Computed values

[MACE-MPA-0 (machine-learned potential)] Sn₂GeSi₃N₈ (space group Pm), -3% isotropic strain within the (001) plane: cell volume per atom = 12.3 Å³ per atom
[GFN1-xTB (tight binding)] Ag₄ClI₃ (space group Cm), under an applied pressure of 0.5 GPa: cell volume per atom = 33.6 Å³ per atom
[PBEsol+U] sodium copper iodide (Na₃CuI₄) (space group R-3m), under an applied pressure of 0.5 GPa: cell volume per atom = 29.1 Å³ per atom
[DFT-PBEsol] Sn₄S₇Te (space group R3m), -1% isotropic strain within the (0001) plane: cell volume per atom = 23.9 Å³ per atom
[DFT-PBE] Ag-Cu-Au-Sn compound AgCuAu₂Sn₂ (space group Cmcm): cell volume per atom = 19.9 Å³ per atom
[MACE-MPA-0 (machine-learned potential)] hafnium vanadium titanium silicide (HfV₂TiSi₈) (space group Cm), +1% isotropic strain within the (001) plane: cell volume per atom = 14.3 Å³ per atom
[rev-vdW-DF2] FeWS₃Se (space group P3m1): cell volume per atom = 17.6 Å³ per atom
[PET-OMat-S (machine-learned potential)] W-Mo compound W₇Mo (space group P-4m2), uniaxially strained by +3% along [110]: cell volume per atom = 16.6 Å³ per atom
[DFT-PBEsol] Ta₃Ni₃GeSi₂ (space group P-62m), under an applied pressure of 12 GPa: cell volume per atom = 12.9 Å³ per atom
[DFT-PBEsol] magnesium aluminum boride (MgAl₃B₈) (space group Fmmm): cell volume per atom = 8.6 Å³ per atom
[DFT-PBEsol] Cs2S3 (space group Cmc21): cell volume per atom = 32.9 Å³ per atom [lab value: volume 34.21 Å³/atom (diffraction)]
[DFT-PBEsol] hcp Tm (space group P63/mmc), -1% uniaxial strain along [11-20]: cell volume per atom = 30.9 Å³ per atom [lab value: unstrained Tm (P63/mmc): volume 30.10 Å³/atom (diffraction)]
[DFT (r2SCAN)] thallium gallium sulfide (TlGaS₂) (space group I4/mcm): cell volume per atom = 24.0 Å³ per atom
[DFT-PBEsol] magnesium zinc telluride (MgZn₃Te₄) (space group Pm): cell volume per atom = 29.3 Å³ per atom
[DFT-PBE] SiWO₅ (space group I4mm), under an applied pressure of 3 GPa: cell volume per atom = 14.8 Å³ per atom
[LAK] mercury zirconium nitride (HgZrN₂) (space group R-3m): cell volume per atom = 14.2 Å³ per atom
[MACE-MPA-0 (machine-learned potential)] Rb5Cl3Br2 (space group Immm), +1% biaxial strain in the (001) plane: cell volume per atom = 39.7 Å³ per atom
[CHGNet 0.3.0 (machine-learned potential)] Ag2Au2PF (space group P4mm), at 10 GPa: cell volume per atom = 15.9 Å³ per atom
[rev-vdW-DF2] Ta₂AsP (space group Imm2), uniaxially strained by +4.5% along [010]: cell volume per atom = 16.8 Å³ per atom
[DFT (r2SCAN)] Ni2In-type Cu₂In: cell volume per atom = 14.9 Å³ per atom
[PET-OMat-S (machine-learned potential)] iridium platinum silicide (IrPtSi₄) (space group P4/mmm): cell volume per atom = 15.9 Å³ per atom
[MACE-MPA-0 (machine-learned potential)] magnesium zinc telluride (MgZnTe₂) (space group R3m): cell volume per atom = 32.2 Å³ per atom
[SCAN] Pb-Au compound Pb₂Au (space group I4/mcm): cell volume per atom = 25.6 Å³ per atom [lab value: volume 25.13 Å³/atom (diffraction)]
[DFT-PBE] Ti₅SiN₈ (space group F-43m): cell volume per atom = 10.5 Å³ per atom